Computed values

FeNbS<sub>4</sub> (P-6m2), in the ferromagnetic phase by DFT (PBE) -> electronic density of states near the Fermi level (within about 0.2 eV) 0.644 states/eV per atom, spin polarisation of the electronic states near the Fermi level -13.85 %, maximum local spin moment 1.597 μ_B
Rb<sub>5</sub>Cl<sub>3</sub>Br<sub>2</sub> (Immm) by optB88-vdW -> enthalpy of formation -2.29 eV/atom
Ti2PtNiSi4 (Pm) by DFT-LDA -> cell volume per atom 14.2 Å^3/atom
rocksalt ZnO, +1% isotropic strain within the (111) plane by DFT (PBE) -> strain-induced change in total energy 1.690 meV atom⁻¹, average in-plane stress (tensile positive) 2.880 GPa
VNbO<sub>4</sub> (Cm) by DFT-LDA (remark: doubtful: it includes the strain energy of another functional's geometry) -> enthalpy of formation -2.89 eV/atom
Au2In (Amm2), +1.5% biaxial strain in the (001) plane by DFT (PBE) -> cell volume per atom 20.2 Å^3/atom
Li<sub>2</sub>TiF<sub>6</sub> (P4<sub>2</sub>/mnm), -1.5% isotropic strain within the (001) plane by DFT (PBEsol) -> lattice strain perpendicular to the (001) planes 0.836 %
Zr<sub>2</sub>CrN (P6<sub>3</sub>/mmc) by DFT (PBE) -> net magnetization 0.50 μB/atom
AuCdSn2 (P-3m1), +1.5% biaxial strain in the (10-10) plane by DFT (PBEsol) -> computed energy band gap 0.00 eV
W4S7Se (P3m1), +1.8% shear strain between [1-100] and [0001] by DFT-LDA -> computed energy band gap 0.71 eV
Li<sub>2</sub>AgSn (F-43m) by DFT-LDA (remark: without LO-TO splitting) -> ω<sub>max</sub>(Γ) 352 cm^-1
RuCo (P3m1), +1.6% uniaxial strain parallel to [0001] by DFT (PBEsol) -> electronic density of states near the Fermi level (within about 0.2 eV) 1.047 states/eV per atom, spin polarisation of the electronic states near the Fermi level -11.13 %, maximum local spin moment 1.443 μ_B, strain-induced change in total energy 3.945 meV atom⁻¹, σ<sub>uniaxial</sub> (tensile > 0) 6.732 GPa
Gd<sub>2</sub>SeO (R-3m) by DFT (PBE) -> computed energy band gap 0.00 eV
MoTe2, sheet by DFT (PBE) -> E<sub>vac</sub> − E<sub>CBM</sub> 3.80 eV
Mn<sub>4</sub>ZnO<sub>8</sub> (C2/m) by RPBE -> maximum local spin moment 3.801 μ_B
InF<sub>3</sub> (Pm-3m), -2% isotropic strain within the (110) plane by HSE06@PBE -> computed energy band gap 5.90 eV; vs measured: unstrained InF3 (R-3c): band gap = 8.2 eV
Lu<sub>2</sub>ScZn<sub>9</sub> (P-3m1) by PW91 -> electronic density of states near the Fermi level (within about 0.4 eV) 0.679 states/eV per atom
AlB3N2As2 (R3m) by DFT (PBEsol) -> lattice parameter a 3.150 angstrom, lattice parameter c 30.63 angstrom, density 4.489 g/cm3, ⟨d<sub>NN</sub>⟩ 1.842 angstrom
NiAs-type TiS, -1% uniaxial strain parallel to [0001] by MS2 -> electronic density of states near the Fermi level (within about 0.2 eV) 0.591 states/eV per atom, average v<sub>F</sub> 2.752 10⁵ m/s
GaAlSb<sub>2</sub> (R3m) by DFT (PBE) -> lowest zone-centre optic mode frequency (negative when imaginary) 45.48 cm^-1
Pt<sub>4</sub>S<sub>4</sub>Te<sub>3</sub>Se, free-standing 2D crystal by DFT (PBE) -> computed energy band gap 1.04 eV
Th2Sb2TeSe (P21/m), at 3 GPa by TPSS -> electronic density of states near the Fermi level (within about 0.4 eV) 0.508 states/eV per atom
Sr3HfTi2O9 (P4/mmm) by DFT (PBEsol) -> electron effective mass m* 0.61 m_e
TlAlSiO<sub>4</sub> (P6<sub>3</sub>) by DFT (PBE) -> computed direct band gap 4.314 eV
Pb<sub>3</sub>S<sub>2</sub>Se (P-3m1) by r2SCAN meta-GGA -> Hill shear modulus 32.31 GPa, Young's modulus (Voigt–Reuss–Hill average) 81.74 GPa, elastic modulus C<sub>11</sub> 98.99 GPa, elastic modulus C<sub>12</sub> 30.81 GPa, elastic modulus C<sub>13</sub> 44.54 GPa
RuO2 (Pa-3) by revPBE -> electronic density of states near the Fermi level (within about 0.4 eV) 0.475 states/eV per atom, Hill shear modulus 146.2 GPa, Young's modulus (Voigt–Reuss–Hill average) 371.6 GPa, elastic modulus C<sub>11</sub> 447.4 GPa, elastic modulus C<sub>12</sub> 180.6 GPa, elastic modulus C<sub>44</sub> 155.5 GPa; vs measured: C44 = 144 GPa (cubic Pa-3, Brillouin scattering)
MgZnO<sub>2</sub> (R-3m), -1% uniaxial strain parallel to [1-100] by PET-OMAD-S (machine-learned potential) -> strain-induced change in total energy 0.744 meV atom⁻¹, σ<sub>uniaxial</sub> (tensile > 0) -2.539 GPa
SnGeO<sub>4</sub> (P2<sub>1</sub>/c), +1.6% isotropic strain within the (001) plane by DFT (PBE) -> strain-induced change in total energy 5.819 meV atom⁻¹, average in-plane stress (tensile positive) 5.417 GPa
TiO<sub>2</sub> (Pa-3), keeping the SnO<sub>2</sub> lattice by PET-MAD-S 1.6+D3(BJ) (machine-learned potential) -> K<sub>0</sub> 133 GPa; vs measured: unstrained TiO2 (rutile, P42/mnm): bulk modulus = 216 GPa (298 K)
As4Se3S3, sheet by HSE06@PBE -> computed direct band gap 2.710 eV
Zn<sub>3</sub>WN<sub>4</sub> (Pmn2<sub>1</sub>), -1.2% isotropic strain within the (100) plane by DFT (PBEsol) -> lattice parameter a 6.571 angstrom, b lattice parameter 5.553 angstrom, lattice parameter c 5.242 angstrom, density 7.570 g/cm3, ⟨d<sub>NN</sub>⟩ 1.923 angstrom, shortest bond length from W to its first coordination sphere 1.862 angstrom; vs measured: Zn3WN4 (Pmn21): a = 6.56, b = 5.681, c = 5.324 Å (synchrotron powder XRD, on the paper's own axes)
Ga<sub>3</sub>AlSb<sub>2</sub>As<sub>2</sub> (Cm) by DFT (PBE) -> cell volume per atom 27.0 Å^3/atom